Calculated properties

crystal, space group, system, functional, remark, result, experiment
hafnium titanate, No. 18, -, MACE-MPA-0 (machine-learned potential), -, ΔEf -3.42 eV/atom, "HfTiO4 (orthorhombic alpha-PbO2 type, disordered, Pbcn): formation enthalpy -2034 kJ/mol (powder, 298 K, oxide-melt solution calorimetry with tabulated oxide enthalpies)"
Nb2O8ScY, No. 3, -, SevenNet-0+D3(BJ) (machine-learned potential), -, compression modulus 102 GPa, -
AlGaPSb, No. 160, "(11-20)-oriented surface, thickness t = 6.3 Å", r2SCAN, -, γ_surf 0.66 J/m², -
GaInSe2, No. 164, "nanosheet, 2-layer slab", PBE+D3(BJ), doubtful, valence band maximum below the vacuum level 5.77 eV, -
A-type yttria, -, "(0001)-oriented surface, thickness t = 11.6 Å", HSEsol, -, CBM depth below vacuum 1.87 eV, Y2O3 (Ia-3): electron affinity 1.84 eV
NiPdSi2, No. 11, -, PBE, -, minimum nearest-neighbour distance 2.293 Å, -
rhombohedral antimony, -, -, r2SCAN, -, volume per atom 31.5 Å^3/atom, volume 30.14 Å³/atom (diffraction)
Ge5N8Si, No. 6, "neutral missing Ge atom (v_Ge) (site 2 of 5), 28-atom supercell", PBEsol, -, mean radial shift ⟨Δr⟩ of the defect's first neighbours (negative if inward) 0.010 Å; maximum atomic displacement in the host lattice 0.216 Å, -
Sb2SeTe2, No. 12, "Bi substituting for Te (Bi_Te) (6-fold site), 1 out of 12", PBE+D3, doubtful: it includes the strain energy of another functional's geometry, substitution energy 1.00 eV, -
As3In4N, No. 221, -, PBEsol, -, crystallographic density Dx 7.116 g/cc; mean nearest-neighbour (NN) spacing 2.731 Å; unit-cell parameter a 5.461 Å; average distance d_avg from N to the 6 nearest atoms 2.731 Å; average distance d_avg from As to the 6 nearest atoms 2.731 Å, -
2H-GeSi, -, -, GFN1-xTB (tight binding), -, volume per atom 23.2 Å^3/atom, -
NbO6Sr2Ti, No. 123, "neutral missing O atom (v_O) (next to 2 Ti), vs. pure elements, 30 atoms/cell", PBE, doubtful: it includes the strain energy of another functional's geometry, E_f 6.03 eV, -